Simulation summary

Ba3P2O8 (R-3m), +2.25% shear strain between [1-100] and [11-20] | DFT (r2SCAN) | strain energy 0.784 meV per atom | σ_shear 0.757 GPa
Rb3Cd2Cl7 (#139) | optB88-vdW | bulk elastic modulus 26 GPa
YSc2InN4 (#99) | vdW-DF2 | electron effective mass m* 0.30 m_0
Sr2TeCl2 (#164) | DFT-LDA | calculated minimum vertical band gap 2.907 eV
germanium monophosphide (#164), using the SiP cell parameters | hybrid DFT (HSE06) | calculated band gap 0.30 eV; vs experimental value: unstrained GeP (C2/m): band gap 0.9 eV
TaMoC2 (#174), using the TaNbC2 cell parameters | DFT (PBEsol) | near-Fermi-level density of states (DOS, window half-width ≈ 0.4 eV) 0.401 states/eV per atom
TaNb2N3 (#8) | hybrid DFT (HSE06) | calculated band gap 0.00 eV
Rh2In2Sn (#164) | DFT (r2SCAN) | near-Fermi-level density of states (DOS, window half-width ≈ 0.2 eV) 0.410 states/eV per atom | unscreened plasma energy averaged over polarisation directions 5.371 eV | ωp (basal plane) 5.775 eV | Drude plasma energy ħω_p along the c axis 4.453 eV | product of resistivity and electron mean free path, averaged over directions 12.53 10⁻¹⁶ Ω m² | product of resistivity and electron mean free path in the ab plane 10.91 10⁻¹⁶ Ω m²
TiSn3S5Se3 (#160) | DFT (PBEsol) | formation energy per atom -0.56 eV/atom
SrIrSn (#129) | hybrid DFT (HSE06) | near-Fermi-level density of states (DOS, window half-width ≈ 0.2 eV) 0.433 states/eV per atom | shear modulus (VRH average) 36.99 GPa | VRH Young's modulus 91.23 GPa | elastic constant C11 141.7 GPa | elastic constant C12 43.45 GPa | elastic constant C13 29.81 GPa
Sn6S5Se (#12), using the Pb6S5Se cell parameters | DFT (PBEsol) | lowest ω_opt(Γ) (< 0 if imaginary) -79.97 cm^-1
TaNO (I41md), -3% biaxial strain in the (001) plane | PET-MAD-S 1.6+D3(BJ) (machine-learned potential) (remark: without LO-TO splitting) | highest Γ-point phonon frequency 767 cm^-1; vs experimental value: unstrained TaNO (P21/c): highest zone-centre phonon 835 cm⁻¹ (powder, Raman at ambient conditions)